Calculated properties

compound, space group, case, functional, remark, mean atomic volume [Å^3/atom], experimental value
antiperovskite La3InC, -, -, PBE, -, 29, -
Hf3CN2, P2/m, +1% biaxial strain parallel to (100), r2SCAN, -, 12, -
AlWN2, P-3m1, -, PBE, -, 9, -
WMoO6, P4/mmm, at 2.5 GPa, r2SCAN, -, 14, -
TiWGe, P-62m, +1% biaxial strain parallel to (11-20), MACE-MPA-0 (machine-learned potential), -, 16, -
Pd3In4, I4/mmm, -, PET-OMat-S (machine-learned potential), doubtful: it relaxed to a cell whose proportions differ from the given one's by over 8%, 20, -
β-divanadium hydride, C2/m, -, optB88-vdW, -, 10, -
InAlBN3, Cm, -, PET-OMAD-S+D3(BJ) (machine-learned potential), -, 10, -
LiRhAl2, Fm-3m, +2% biaxial strain parallel to (001), PBEsol, -, 14, unstrained LiRhAl2 (Fm-3m): volume 13.35 Å³/atom (diffraction)
K3B2Nb3O12, P31m, +2.4% biaxial strain in the (0001) plane, SevenNet-l3i5 (machine-learned potential), -, 14, unstrained K3B2Nb3O12 (P31m): volume 13.16 Å³/atom (diffraction)
nickel, Fm-3m, spin-unpolarized, PBEsol, -, 10, "Ni (Fm-3m): volume 10.94 Å³/atom (293 K, diffraction)"
Mg3ZnS2Se2, I4/mmm, -, PET-OMAD-S (machine-learned potential), -, 18, -
Ba2BiTaO6, P21/c, -, PBEsol, -, 15, -
rock-salt AgCl, Fm-3m, -, r2SCAN+D3(BJ), -, 21, volume 21.33 Å³/atom (diffraction)
ordered In0.5Ga1.5O3, Cm, -, GFN1-xTB (tight binding), -, 12, -
TaW3Si8, I4/mmm, -, PBE, -, 14, -